Computed values

Crystal  Space group  Case  Theory  Result  experimental value
Ga6 S1 Se5  P3m1, #156  +1.6% uniaxial strain parallel to [1-100]  M11  theoretical direct band gap 6.037 eV  -
As1 Cu1 Ga2 S2  I-4m2, #119  +2% uniaxial strain parallel to [100]  DFT-HSE06  theoretical direct band gap 1.010 eV; strain-induced change in total energy 2.772 meV atom⁻¹; longitudinal stress in uniaxial tension (+) or compression (−) 2.174 GPa  -
Cu1 S1 Se2 Sn1 Y1  Cc, #9  -  evGW@r2SCAN  theoretical direct band gap 2.264 eV  -
Lu4 S3 Se1 Te3  C2, #5  -  DFT-HSE06  theoretical direct band gap 2.132 eV  -
F2 I1 Rb1  P6_3/mmc, #194  lattice parameters set to CsIF2 values  DD-r2SCANH+SOC  theoretical direct band gap 6.128 eV  -
BaSbO3  R-3  on the lattice of BaBiO3  DFT-r2SCAN  theoretical direct band gap 2.094 eV  unstrained BaSbO3 (breathing-distorted cubic perovskite, Fm-3m): smallest direct gap = 2.54 eV (powder, 300 K, diffuse reflectance spectroscopy)
La2 O4 Se1 Te1 Y2  Amm2, #38  biaxially strained by -1% in the (001) plane  DFT-HSE06  theoretical direct band gap 3.046 eV  -
Li2 S2 Sc1 Se2 Tl1  P1, #1  -  DFT-PBEsol  theoretical direct band gap 1.870 eV  -
Cd3 S5 Zn2  R3m, #160  -  TASK  theoretical direct band gap 2.762 eV  -
K2NiF4-type Ca2SiO4  -  -  optB86b-vdW  theoretical direct band gap 5.130 eV  -
KYSSe  R3m  -  evGW0@PBEsol  theoretical direct band gap 4.418 eV  -
Al1 As3 Ga1 In1  P3m1, #156  -1.5% uniaxial strain parallel to [0001]  DFT-HSE06  theoretical direct band gap 1.083 eV  -